YLaO3 (P21/m) / HSE12s / calculated min. direct gap: 5.893 eV
Cs3FrBr4 (Cmmm) / r2SCAN / electron effective mass m*: 0.38 m0
NiAs-type AlAs (P63/mmc) / PET-OMat-S (machine-learned potential) / volume per atom: 19 A^3/atom [experiment: AlAs (F-43m): volume = 22.67 Å³/atom (diffraction)]
TlGaSrS4 (P4/nbm) / rMS-RPBEl / volume per atom: 26 A^3/atom
Pb2VI6 (C2/m) / r2SCAN+rVV10 (remark: without LO-TO splitting) / highest-frequency Γ mode without LO–TO splitting: 187 cm⁻¹
Mg4SSe3 (Pm-3m), uniaxial strain ε = -1.6% along [110] / BLYP / volume per atom: 21 A^3/atom
InTiHf3 (Imm2) / r2SCAN / volume per atom: 21 A^3/atom
Zn2HgBeMg2Te4S2 (P1) / PET-OMAD-S (machine-learned potential) / Hill-averaged shear modulus GH: 19.90 GPa / E_VRH: 52.64 GPa / highest phonon frequency at q = 0 for the cell used in the calculation: 514.1 cm⁻¹ / ΔH_mix relative to Mg2BeHgZn2Te6 (C2) and Mg2BeHgZn2S6 (C2): 10.35 meV atom⁻¹ / Poisson's ratio (Voigt–Reuss–Hill average): 0.322 / polycrystalline longitudinal sound velocity: 3.850 km/s
Mg5BaP4 (P-3m1) / HSE06 / volume per atom: 22 A^3/atom
Al2GaN3 (P3m1), ε_biax = +2% in the (0001) plane, all other strains zero / HSE06 / calculated min. direct gap: 4.081 eV [experiment: Al2GaN3 (alloy, P63mc): band gap = 4.87 eV (film, optical transmittance and reflectance)]
Li4SSe (R-3m) / LDA (remark: doubtful: it includes the strain energy of another functional's geometry) / E_form: -1.4 eV per atom
Al5GaP5As (Cm), P = 2 GPa / WC / calculated min. direct gap: 1.693 eV